Calculated properties

Formula; Symmetry; System; Functional; Remark; Result; lab value
Ge8S3Se3Te2; Pm; -; SevenNet-0 (machine-learned potential); doubtful: it includes the strain energy of another functional's geometry; E_form -0.2 eV atom⁻¹; -
Pb4SSe2Te; Pmm2; -4.5% biaxial strain in the (001) plane; rev-vdW-DF2; doubtful; conduction-band effective mass 0.57 m0; -
CsCl-type MgY; -; atoms initially in the CsCl-type arrangement; MEAM (force field); -; volume per atom 27 Å³ per atom; volume = 27.20 Å³/atom (diffraction)
CdCO; I212121; +2% biaxial strain in the (001) plane; GGA-PBEsol; doubtful; density of states N(E) averaged over approximately E_F ± 0.2 eV 0.071 states/eV per atom; -
Ba2CuCrF8; Fmmm; (100) in-plane biaxial strain of -1.5%; GGA-PBE; -; "largest F–ligand distance in the first coordination shell 1.951 angstrom; out-of-plane strain ε_⊥ for the (100) orientation 1.498 %"; -
Nb2W2Mo; I4/mmm; -; SCAN; -; volume per atom 16 Å³ per atom; -
Mo2BC; I-4m2; +1% biaxial strain in the (001) plane; GGA-PBEsol; -; out-of-plane strain ε_⊥ for the (001) orientation -0.999 %; -
ordered In0.75Ga0.25Te0.5Se0.5; P3m1; (0001) in-plane biaxial strain of +1.6%; r2SCAN+D3(BJ); -; "unit-cell parameter a 4.169 angstrom; c 17.05 angstrom; theoretical density 5.351 g/cm3; average nearest-neighbor distance 2.697 angstrom; shortest Te nearest-neighbour distance 2.807 angstrom; largest Te–ligand distance in the first coordination shell 2.810 angstrom"; -
PtNi3Si4; Pm; +1.5% biaxial strain in the (001) plane; PET-MAD-S 1.6 (machine-learned potential); -; "strain energy 4.528 meV atom⁻¹; mean in-plane stress σ_∥ (positive = tensile) 3.667 GPa"; -
GaTe; -; two-dimensional structure; r²SCAN; -; E_vac − E_CBM 3.7 eV; -
lonsdaleite-type Sn; -; -; GGA-PBE; -; softest optical mode frequency at q = 0 (negative if unstable) 27.83 cm⁻¹; -
Al7As4Sb3; R3m; (0001) in-plane biaxial strain of -0.5%; GGA-PBE; -; "m_h* (harmonic average over directions) 0.249 m0; strain energy 0.537 meV atom⁻¹; mean in-plane stress σ_∥ (positive = tensile) -0.646 GPa"; -
AgMgBO3; C2/c; fixed NaMgBO3 cell; r2SCAN+rVV10; -; conduction-band effective mass 0.37 m0; -
SiO2; I41/amd; -; DFT-LDA; -; volume per atom 8 Å³ per atom; SiO2 (P3221): volume = 12.55 Å³/atom (diffraction)
ordered W0.5Mo0.5Si2; P2; -; GGA-PBEsol; -; bulk modulus B_0 229 GPa; -
AlCl3; -; two-dimensional structure, under an in-plane biaxial strain of -1%; PET-OMat-S (machine-learned potential); -; "strain energy 1.345 meV atom⁻¹; mean in-plane 2D stress (positive = tensile) -0.560 N/m"; -
PbSnSSe; Pmm2; (001) in-plane biaxial strain of -0.75%; DFT-LDA; without LO-TO splitting; highest Γ-point phonon frequency 146 cm⁻¹; -
NbTi3Si3Ge; Pm; -; r²SCAN; -; density of states N(E) averaged over approximately E_F ± 0.2 eV 0.526 states/eV per atom; -
Sc2Bi2As3Br3; C2/m; -; PBE+D3(BJ); -; "theoretical density 5.931 g/cm3; average nearest-neighbor distance 2.735 angstrom; unit-cell parameter a 19.00 angstrom; length of lattice vector b 3.905 angstrom; c 7.358 angstrom; β (conventional cell) 93.97 deg"; -
Ga5AlN6; Cm; -; DFT-LDA; doubtful: it includes the strain energy of another functional's geometry; E_form -0.9 eV atom⁻¹; -
rhombohedral perovskite CsGeI3; -; -; GW (G₀W₀@PBE); -; computed minimum direct band gap 1.122 eV; band gap = 1.74 eV (300 K, band-edge photoluminescence peak)
Ru7Co; Im-3m; -; GGA-PBE; -; "theoretical density 11.43 g/cm3; average nearest-neighbor distance 2.625 angstrom; unit-cell parameter a 6.061 angstrom; average Ru-site bond length (8 nearest neighbors) 2.625 angstrom"; -
TiTaNbC3; P-3m1; -; SCAN; -; density of states N(E) averaged over approximately E_F ± 0.4 eV 0.298 states/eV per atom; -
ordered Sn0.5Ge0.5; P63mc; -; WC; -; volume per atom 28 Å³ per atom; -